First-principles data

PBEsol+D3(BJ) predicts that In2AlGaO6 (space group R3) has a volume per atom of 10.8 A^3/atom.

PET-OMat-S (machine-learned potential) gives a neutral vacant selenium site (Va_Se) in tetragonal Ag₂AlGaSe₄ (space group I-4, no. 82) (40-atom cell, from the pure elements) an E_f of 2.62 eV.

RPBE predicts that the (010) surface of GaAl5P2As4 (space group Cm) (12.0 Å film) (remark: doubtful: it includes the strain energy of another functional's geometry) has a surface energy γ of 0.73 J/m².

r²SCAN+D3(BJ) gives a nanosheet of monoclinic InGa₃Se₄ (space group Cm, no. 8) (2 layers) a calculated Eg^dir of 1.805 eV.

PBE predicts that the (11-20) facet of rhombohedral Mo₂N (space group R-3m, no. 166) (4.4 Å film) has a surface energy γ of 2.61 J/m².

PBEsol predicts that Zr3Ti10Mo2N15 (space group C2/m) (far pair) has a N(E) within ~0.4 eV of EF of 0.391 states/eV per atom and an E_int of the pair (< 0 for attraction) of -0.004 eV.

PBEsol predicts that a neutral vacant cadmium site (Va_Cd) in trigonal CdMgTe₂ (space group P3m1, no. 156) (36-atom cell, from the pure elements) has an E_f of 2.83 eV.

PBE predicts that the (110) facet of cubic AgPdAl₂ (space group Fm-3m, no. 225) (6.6 Å film) has a N(E) within ~0.2 eV of EF of 0.382 states/eV per atom.

PBE gives the (11-20) facet of rhombohedral MgHgSeTe (space group R3m, no. 160) (8.9 Å film) a valence band maximum below the vacuum level of 5.50 eV.

r²SCAN gives rhombohedral CoNiTi₂O₆ (space group R3, no. 146) a largest local magnetic moment (spin contribution) of 2.521 μ_B.

PET-MAD-S 1.6 (machine-learned potential) predicts that monoclinic Pt₃Ag₂ (space group C2/m, no. 12) has a volume per atom of 16.1 A^3/atom.

Experimentally, LiTaO3 (R3c) has a volume of 10.56 Å³/atom (diffraction). r²SCAN predicts that paraelectric LiTaO₃ has a volume per atom of 10.6 A^3/atom.

MACE-MPA-0 (machine-learned potential) gives the (110) surface of NbWCr2N2 (space group P4mm) (6.4 Å film) a surface energy γ of 1.77 J/m².

PBEsol gives a neutral vacant hydrogen site (Va_H) (site 2 of 2) in monoclinic RbNaH₂O₂ (space group Pm, no. 6) (48-atom cell) a total spin magnetic moment of the cell of 1 μ_B and a largest local magnetic moment (spin contribution) of 0.885 μ_B.

r²SCAN gives the (10-10) facet of cinnabar CdTe (space group P3₁21, no. 152) (17.0 Å film) (remark: doubtful: it includes the strain energy of another functional's geometry) a surface energy γ of 0.46 J/m².

PBE predicts that the (010) surface of MnNiP (space group Pnma) (3.4 Å film) has a net magnetization of 1.06 μB per atom.